First-principles data

PdAuSn(1 1 0) surface (No. 107), 7.5 Å slab / HSE12s / calculated band gap 0.0 eV
corundum-type Ti2O3 (R-3c) / MS1 / calculated band gap 0.0 eV [experimental value: band gap 0.1 eV (corundum, earlier experiment)]
SiGeBi₂Te₆ (No. 157) / HSE06+D3(BJ) / calculated band gap 0.6 eV
Fe₃Ir(1 0 0) surface (No. 59), 4.0 Å slab / HSE06 / calculated band gap 0.0 eV
TaRuFeAl (F-43m), (110) surface, 4.2 Å film / HSE06 / calculated band gap 0.0 eV
Sc₈Ag₃AuHg₂Al₂ (No. 8) / PBEsol / calculated band gap 0.0 eV
Pb3S2Se (P21/m), (010) surface, 12.0 Å film / HSE06 / calculated band gap 1.8 eV
Ca₂Pd₂Ag(1 0 0) surface (No. 71), 4.5 Å slab / PBEsol / calculated band gap 0.0 eV
Ca2AlBiO6 (P21/c), (010) surface, 11.1 Å film / TM / calculated band gap 0.9 eV
Pt₇Ni₂, (11-20)-oriented film, roughly 7 Å in thickness, a {211} face of the cubic parent, outermost platinum substituted with palladium / PBEsol / calculated band gap 0.0 eV
In3AlGa2P6 (Cm) / DD-r²SCANH / calculated band gap 2.2 eV
GaB₂P₂Sb(11-20) surface (No. 156), 9.0 Å slab / HSEsol / calculated band gap 0.9 eV